Calculated properties

Compound	Symmetry	Method	Result	experimental value
ScPd2CuAu6	Cmmm	r²SCAN	formation enthalpy -0.32 eV/atom	-
CsMnF4	Pbam	HSE06	calculated minimum direct band gap 3.75 eV	-
CNSeCl	No. 62	PBE+D3	formation enthalpy 0.32 eV/atom	-
Gd2NCl2	P-3m1	r2SCAN+rVV10	formation enthalpy -2.25 eV/atom	-
Hf₃TiTe₂	No. 12	PBEsol	average volume per atom 22.3 Å³ per atom	-
MnCoB₂	No. 26	r²SCAN	formation enthalpy -0.31 eV/atom	-
cubic NaTaO3	Pm-3m	r²SCAN	average volume per atom 12.3 Å³ per atom	volume = 12.15 Å³/atom (diffraction)
Mg₂NbN₃	No. 15	r²SCAN	crystal density 4.91 g/cm3; decomposition energy (negative if stable) 32 meV per atom; cohesive energy Ec 5.25 eV/atom	-